{"formula": "TiAl2", "sg": "P6_3/mmc, #194", "case": "on the lattice of ScAl2", "xc": "vdW-DF-cx", "remark": "doubtful: the average over energy may be far from the value at the Fermi level itself, and can even change the other way", "D(E) averaged from about 0.4 eV below to about 0.4 eV above EF [states/eV per atom]": 0.594}
{"formula": "cubic strontium fluoride", "case": "+1.5% shear strain between [001] and [110]", "xc": "DFT-PBEsol", "energy relative to the unstrained structure [meV per atom]": 0.227, "stress in shear [GPa]": 0.467}
{"formula": "silver thiophosphate", "sg": "P-43m, #215", "xc": "PET-OMAD-S (machine-learned potential)", "E_form [eV per atom]": -0.16}
{"formula": "CaBi2S4", "sg": "R-3m", "xc": "rVV10", "hole conductivity effective mass (directional harmonic mean) [m_e]": 0.537, "polycrystalline shear modulus in the Voigt-Reuss-Hill approximation [GPa]": 24.31, "aggregate Young's modulus Y (VRH) [GPa]": 60.93, "C11 [GPa]": 93.61, "C12 [GPa]": 27.84}
{"formula": "SrSnO3", "sg": "Imma", "case": "+2.25% shear strain between [010] and [100]", "xc": "DFT-r2SCAN", "energy relative to the unstrained structure [meV per atom]": 1.172, "stress in shear [GPa]": 1.313}
{"formula": "Hg4ZnSe2Te3", "sg": "R3m", "case": "-3% biaxial strain in the (11-20) plane", "xc": "GAM", "frequency of the lowest Γ-point optical mode (negative values denote imaginary frequencies) [1/cm]": 14.79}
{"formula": "Al5P3Sb2", "sg": "R3m, #160", "xc": "DFT-PBEsol", "frequency of the lowest Γ-point optical mode (negative values denote imaginary frequencies) [1/cm]": 38.88}
{"formula": "cinnabar cadmium telluride", "sg": "P3_121, #152", "xc": "DFT-PBEsol", "frequency of the lowest Γ-point optical mode (negative values denote imaginary frequencies) [1/cm]": 15.28, "mean κ_lat (T = 300 K) [W/mK]": 1.089, "lattice thermal conductivity perpendicular to the c axis at 300 K [W/mK]": 0.974, "κph ∥ c at 300 K [W/mK]": 1.320, "average κL at 300 K (isotopically pure) [W/mK]": 1.094, "experimental value": "CdTe (F-43m): thermal conductivity = 0.06 W/(cm K) (300 K), thermal conductivity = 7.5 W/(m K) (300 K); CdTe (sphalerite, F-43m): thermal conductivity = 5.85 W/(m K) (300 K)"}
{"formula": "MgTa2C", "sg": "P6_3/mmc, #194", "xc": "MACE-MPA-0 (machine-learned potential)", "frequency of the lowest Γ-point optical mode (negative values denote imaginary frequencies) [1/cm]": 31.93}
{"formula": "SrZnSi", "sg": "P6_3/mmc, #194", "xc": "DFT-r2SCAN", "E_form [eV per atom]": -0.52}
{"formula": "SrPb3Se4", "sg": "Cmmm, #65", "xc": "HLE17", "remark": "doubtful", "me* [m_e]": 0.21}
{"formula": "Li2LaAlO4", "sg": "I-42m, #121", "case": "+0.8% biaxial strain in the (110) plane", "xc": "PBE0", "computed bandgap [eV]": 7.26}
{"formula": "Rb2KTlBr4", "sg": "P2/m", "xc": "N12", "static k value": 8.5}
{"formula": "D03 Cu3Al", "case": "-0.75% uniaxial strain along [111]", "xc": "BLYP", "frequency of the lowest Γ-point optical mode (negative values denote imaginary frequencies) [1/cm]": 136.7}
{"formula": "Ca2MgAsSb", "sg": "Cmc2_1, #36", "case": "at 2 GPa", "xc": "DFT-PBEsol", "frequency of the lowest Γ-point optical mode (negative values denote imaginary frequencies) [1/cm]": 61.09}
{"formula": "FePd2Cu", "sg": "Fmmm, #69", "xc": "DFT-r2SCAN", "D(E) averaged from about 0.4 eV below to about 0.4 eV above EF [states/eV per atom]": 0.432, "spin polarisation near the Fermi level [%]": -48.04, "maximum atom-resolved spin moment [μB]": 3.476}
{"formula": "cesium hexafluoroiodate(V)", "sg": "R-3, #148", "xc": "evGW0@r2SCAN", "computed bandgap [eV]": 7.39}
{"formula": "Ti4CuGa", "sg": "I422", "xc": "DFT (LDA)", "remark": "doubtful: it includes the strain energy of another functional's geometry", "E_form [eV per atom]": -0.14}
{"formula": "KLaS2", "sg": "R-3m", "case": "+3% uniaxial strain along [1-100], other dimensions held", "xc": "PBEsol+D3", "computed bandgap [eV]": 2.45, "experimental value": "KLaS2 (R-3m): band gap = 3.82 eV (doped, band edge in photoluminescence excitation)"}
{"formula": "Li2PbGeTeS2Se", "sg": "Cm", "xc": "DFT-r2SCAN", "me* [m_e]": 0.37}
{"formula": "V4SnTe8", "sg": "F-43m", "xc": "SevenNet-l3i5 (machine-learned potential)", "polycrystalline longitudinal sound velocity [km/s]": 2.742, "polycrystalline shear wave velocity [km/s]": 1.178, "Debye temperature from elastic wave velocities [K]": 130.0}
{"formula": "wolframite-type magnesium molybdate", "case": "-1.2% biaxial strain in the (001) plane", "xc": "PET-OMat-S (machine-learned potential)", "energy relative to the unstrained structure [meV per atom]": 2.278, "average in-plane normal stress (+ tensile, − compressive) [GPa]": -2.776}
{"formula": "LaPt3Al2", "sg": "P6/mmm, #191", "case": "+2.25% shear strain between [0001] and [11-20]", "xc": "DFT-r2SCAN", "D(E) averaged from about 0.2 eV below to about 0.2 eV above EF [states/eV per atom]": 0.304, "energy relative to the unstrained structure [meV per atom]": 2.033, "stress in shear [GPa]": 1.598}
{"formula": "Ca3ZnO4", "sg": "I4/mmm, #139", "xc": "DFT-r2SCAN", "average volume per atom [Å^3/atom]": 12.8}
{"formula": "Sc2SrSnO6", "sg": "R3", "case": "on the lattice of Sc2CaSnO6", "xc": "DFT-HSE06", "computed bandgap [eV]": 5.08}
{"formula": "Y6Zn3AlGa2", "sg": "Immm, #71", "case": "+3.6% uniaxial strain along [001]", "xc": "DFT-PBEsol", "frequency of the lowest Γ-point optical mode (negative values denote imaginary frequencies) [1/cm]": 55.92}
{"formula": "NbCoSi", "sg": "P-62m, #189", "xc": "DFT-r2SCAN", "average volume per atom [Å^3/atom]": 13.3}
{"formula": "ScNb2Si2", "sg": "P4/mbm, #127", "xc": "DFT (LDA)", "average volume per atom [Å^3/atom]": 15.9}
{"formula": "SrThF6", "sg": "Fm-3m, #225", "xc": "PET-MAD-S 1.6 (machine-learned potential)", "average volume per atom [Å^3/atom]": 25.0}
{"formula": "Bi6S2Se2Te5", "sg": "C2/m, #12", "xc": "DFT-r2SCAN", "hole conductivity effective mass (directional harmonic mean) [m_e]": 0.242}
{"formula": "CrMoAu10", "sg": "C2/m", "xc": "DFT-r2SCAN", "E_form [eV per atom]": 0.09}
{"formula": "K4InI3Br2", "sg": "C2/m", "xc": "PET-MAD-S 1.6+D3(BJ) (machine-learned potential)", "E_form [eV per atom]": -1.75}